- perovskite CaCrO3: r2SCAN meta-GGA largest single-site spin moment (m_max) 2.080 μ_B [experimental value: ordered moment = 1.2 μB (perovskite, for Cr, quoted experimental value)]
- Ge2VBiS5 (P3m1, trigonal), 6 GPa: HSEsol largest single-site spin moment (m_max) 1.799 μ_B
- FeSO4 (Pnma): DFT (PBEsol) largest single-site spin moment (m_max) 3.594 μ_B [experimental value: FeSO4 (CrVO4 type, Cmcm): ordered moment = 4.1 μB (for Fe)]
- CsNaCrO3 (Cmcm): PBE+U largest single-site spin moment (m_max) 2.140 μ_B